Simulation summary

Q: What does HSE06 hybrid DFT give for Sr4CaS5 (I4/mmm)?
A: The computed energy gap is 3.41 eV.

Q: What does HSE06 hybrid DFT give for orthorhombic Ba2GeO4 (#62)?
A: The computed energy gap is 4.55 eV.

Q: What does HSE06 hybrid DFT give for orthorhombic CdH2F4 (#70)?
A: The computed energy gap is 7.14 eV.

Q: What does r2SCAN+rVV10 give for rhombohedral CdRb3Cs3I8 (#166)?
A: The computed energy gap is 3.14 eV.

Q: What does r2SCAN+rVV10 give for monoclinic LiRbSiAs2 (#12)?
A: The computed energy gap is 0.23 eV.

Task: estimate the HSE06 hybrid DFT result for triclinic W2TiMnLi4O12 (#1).
Answer: computed energy gap 2.97 eV

Q: What does r2SCAN meta-GGA give for orthorhombic InBiLiO4 (#74)?
A: The computed energy gap is 0.00 eV.

Q: What does HSE06 hybrid DFT give for Ga(PHS3)(SH) (P1)?
A: The computed energy gap is 3.41 eV.

Q: What does HSE06 hybrid DFT give for monoclinic PaPm2Rb2Se6 (#12) (remark: 4f levels left out)?
A: The computed energy gap is 2.05 eV.

Q: What does HSE06 hybrid DFT give for cubic Fe2Ca2O7 (#227)?
A: The computed energy gap is 0.00 eV.

Task: estimate the HSE06 hybrid DFT result for trigonal InZnBiF6 (#149).
Answer: computed energy gap 4.37 eV

Q: What does GW (G₀W₀@r2SCAN) give for hexagonal InYO3 (#185)?
A: The computed energy gap is 4.00 eV.
In the lab, InYO3 (P63cm) shows a band gap of 3.8 eV (powder, diffuse reflectance edge).

Task: estimate the HSE06 hybrid DFT result for NaGaSn2Cl6 (R3).
Answer: computed energy gap 4.02 eV

Task: estimate the HSE06 hybrid DFT result for trigonal CaHgS2O8 (#164).
Answer: computed energy gap 4.18 eV

Q: What does r2SCAN+rVV10 give for orthorhombic AuSr5As2O (#36)?
A: The computed energy gap is 0.00 eV.

Q: What does HSE06 hybrid DFT give for hexagonal Rh6Ge2Si (#189)?
A: The computed energy gap is 0.00 eV.